Simulation summary

CuSb (P-3m1, #164) (treated as non-magnetic) was studied in r²SCAN, where its volume equals 22.0 Å^3/atom.
BeGa23Nb5PO48 (P1, #1) was studied in r²SCAN, where its volume equals 11.2 Å^3/atom.
Lu2O2Te (Pmmn, #59) was studied in GGA-PBEsol, where its volume equals 18.8 Å^3/atom.
Within r²SCAN, ordered Na0.875Li0.125 (Fm-3m, #225) is found to have a volume of 35.6 Å^3/atom.
Within r²SCAN, Ta33Zn7 (P21/m) is found to have a volume of 17.4 Å^3/atom.
Within HSE, Be2ZnH6 (Ibam, #72) is found to have a volume of 9.0 Å^3/atom.
Lu3Ti13C8 (R-3m) was studied in r²SCAN, where its volume equals 14.5 Å^3/atom.
Within r²SCAN+rVV10, PdBi (Pmma) (no spin) is found to have a volume of 22.4 Å^3/atom. Experimentally, PdBi (P63/mmc) has a volume of 22.04 Å³/atom (diffraction).
Within r²SCAN, AgAu2 (P-3m1, #164) is found to have a volume of 17.4 Å^3/atom.
Within r²SCAN, Dy2Co2Sn (Immm, #71) is found to have a volume of 19.9 Å^3/atom.
ZnNi6O8 (Fm-3m, #225) was studied in r²SCAN, where its volume equals 11.4 Å^3/atom.
Within r²SCAN, SrIr4PbGe2Si2 (P4/mmm, #123) is found to have a volume of 18.3 Å^3/atom.
CsLiWO4 (Cc, #9) was studied in r²SCAN, where its volume equals 20.5 Å^3/atom.
Pa3Si (Pm-3m, #221) was studied in GGA-PBEsol, where its volume equals 21.1 Å^3/atom.
MnU2N4 (I4/mmm, #139) was studied in r²SCAN, where its volume equals 12.1 Å^3/atom.
Within r²SCAN, Ga3AlN4 (Cm) is found to have a volume of 11.2 Å^3/atom.